{"formula": "cubic perovskite SrRuO₃", "xc": "GGA-PBE", "mean atomic volume [Å^3/atom]": 13, "observed": "SrRuO3 (Pnma): volume = 12.08 Å³/atom (diffraction)"}
{"formula": "SnSi₅Ge₆", "sg": "#5", "case": "uniaxially strained by +1% along [010]", "xc": "AM05", "mean atomic volume [Å^3/atom]": 23}
{"formula": "chromium fluoride (CrF₂)", "sg": "#14", "case": "uniaxially strained by +1.5% along [100]", "xc": "r²SCAN", "mean atomic volume [Å^3/atom]": 13, "observed": "unstrained CrF2 (P21/c): volume = 12.96 Å³/atom (diffraction)"}
{"formula": "ordered Ta₀.₅Nb₀.₅N", "sg": "#187", "case": "62% unlike-species pairs, P6̄m2 ordering", "xc": "GGA-PBEsol", "mean atomic volume [Å^3/atom]": 11}
{"formula": "titanium niobium vanadium nitride (TiNbVN₃)", "sg": "#44", "xc": "TPSS", "mean atomic volume [Å^3/atom]": 10}
{"formula": "ordered Zr₀.₅Ti₀.₅O₂", "sg": "#26", "xc": "GGA-PBEsol", "mean atomic volume [Å^3/atom]": 18}
{"formula": "GeSiO4", "sg": "P2", "xc": "GGA-PBEsol", "mean atomic volume [Å^3/atom]": 13}
{"formula": "lead ruthenium oxide (PbRuO₃)", "sg": "#221", "xc": "SevenNet-0 (machine-learned potential)", "mean atomic volume [Å^3/atom]": 13}
{"formula": "GeSi₂C₂Sn", "sg": "#8", "case": "biaxial ε∥ = +1.5%, (100) plane", "xc": "LDA", "mean atomic volume [Å^3/atom]": 15}
{"formula": "alpha-quartz SiO₂", "sg": "#154", "xc": "r²SCAN", "remark": "doubtful", "mean atomic volume [Å^3/atom]": 13, "observed": "volume = 13.03 Å³/atom (diffraction)"}
{"formula": "RbO₄I", "sg": "#216", "case": "under an applied pressure of 1.5 GPa", "xc": "GGA-PBE", "mean atomic volume [Å^3/atom]": 23, "observed": "RbO4I (I41/a) at ambient pressure: volume = 19.04 Å³/atom (diffraction)"}
{"formula": "LiSbHf₂O₆", "sg": "#121", "case": "under an applied pressure of 2 GPa", "xc": "SevenNet-0 (machine-learned potential)", "mean atomic volume [Å^3/atom]": 13}
{"formula": "Na-Cu-Bi compound Na₂CuBi", "sg": "#225", "case": "under an applied pressure of 8 GPa", "xc": "PET-MAD-S 1.6 (machine-learned potential)", "mean atomic volume [Å^3/atom]": 19}
{"formula": "LiSbS₂", "sg": "#123", "xc": "PET-MAD-S 1.6 (machine-learned potential)", "mean atomic volume [Å^3/atom]": 20}
{"formula": "cubic Cs₃Sb", "case": "uniaxially strained by -2% along [110]", "xc": "PET-OMat-S (machine-learned potential)", "mean atomic volume [Å^3/atom]": 51}
{"formula": "CuGaAsBr", "sg": "#24", "case": "uniaxially strained by -2.25% along [100]", "xc": "PET-OMAD-S+D3(BJ) (machine-learned potential)", "mean atomic volume [Å^3/atom]": 22}
{"formula": "cubic Hf₃N₄", "xc": "PET-MAD-S 1.6 (machine-learned potential)", "mean atomic volume [Å^3/atom]": 11, "observed": "volume = 10.75 Å³/atom (diffraction)"}
{"formula": "In₂NP", "sg": "#31", "xc": "LDA", "mean atomic volume [Å^3/atom]": 19}
{"formula": "Hf₄SiC", "sg": "#74", "xc": "PET-OMAD-S (machine-learned potential)", "mean atomic volume [Å^3/atom]": 19}
{"formula": "YSb₂BN₄", "sg": "#8", "case": "under an applied pressure of 6 GPa", "xc": "r²SCAN+rVV10", "mean atomic volume [Å^3/atom]": 13}
{"formula": "magnesium zinc tin oxide (MgZnSn₄O₁₀)", "sg": "#38", "case": "biaxial ε∥ = +1%, (001) plane", "xc": "GGA-PBEsol", "mean atomic volume [Å^3/atom]": 13}
{"formula": "Ta-Ir-Al compound TaIrAl₂", "sg": "#119", "xc": "GGA-PBEsol", "mean atomic volume [Å^3/atom]": 15}
{"formula": "calcium lead titanium oxide (CaPbTi₂O₆)", "sg": "#123", "xc": "GGA-PBE", "mean atomic volume [Å^3/atom]": 12}
{"formula": "Ag-Pt-Au compound AgPt₃Au₂", "sg": "#5", "case": "biaxial ε∥ = -0.8%, (001) plane", "xc": "GGA-PBEsol", "mean atomic volume [Å^3/atom]": 16}